Computed values

BaGa₂Se₄ (space group Cccm, no. 66), biaxially strained by +1.5% in the (010) plane by DFT (LDA) -> calculated smallest direct gap 1.913 eV
W₂CrSe₄Te₂ (space group P3m1, no. 156), (0001)-plane biaxial strain: +1.5%, cell clamped out of plane by GW (G0W0@PBE) -> calculated smallest direct gap 0.627 eV
Al₆N₂P₃As (space group P3m1, no. 156), pressurized to 8 GPa by B3LYP -> calculated smallest direct gap 0.853 eV
B₄BiAsSb₂ (space group Amm2, no. 38), biaxially strained by +0.8% in the (001) plane by LAK -> calculated smallest direct gap 0.830 eV
Cd₂InBiO₆ (space group R3, no. 146) by QSGW -> calculated smallest direct gap 2.029 eV
Mg₂HfGeO₆ (space group R3, no. 146), uniaxially strained by +3.6% along [0001] by DFT-HSE06 -> calculated smallest direct gap 5.800 eV, hole mass (harmonic mean over directions) 1.437 m_e, energy relative to the unstrained cell 9.185 meV/atom, uniaxial stress, positive in tension 8.085 GPa
In7P4As3 (space group R3m), R3m order with 14% unlike pairs by GW (G0W0@r²SCAN) -> calculated smallest direct gap 0.716 eV
pyrochlore-type In₂Si₂O₇ by DD-r²SCANH -> calculated smallest direct gap 5.369 eV
NaCuSe (space group Cmme, no. 67), biaxially strained by -1% in the (001) plane by DFT-r2SCAN (remark: doubtful: it relaxed to a cell whose proportions differ from the given one's by over 8%) -> calculated smallest direct gap 2.251 eV
α-PbO, uniaxially strained by -2% along [100] by rVV10 -> calculated smallest direct gap 1.971 eV [experiment: unstrained PbO (P4/nmm): smallest direct gap = 2.84 eV (300 K, optical absorption)]
KPH (space group P1, no. 1) by DFT-HSE06 -> calculated smallest direct gap 2.867 eV
C10H4N2S2 (space group P21/c), +3% biaxial strain in the (010) plane, other dimensions held by HSE06+D3(BJ) -> calculated smallest direct gap 2.830 eV, hole mass (harmonic mean over directions) 3.051 m_e, energy relative to the unstrained cell 1.562 meV/atom, mean in-plane stress, positive in tension 0.628 GPa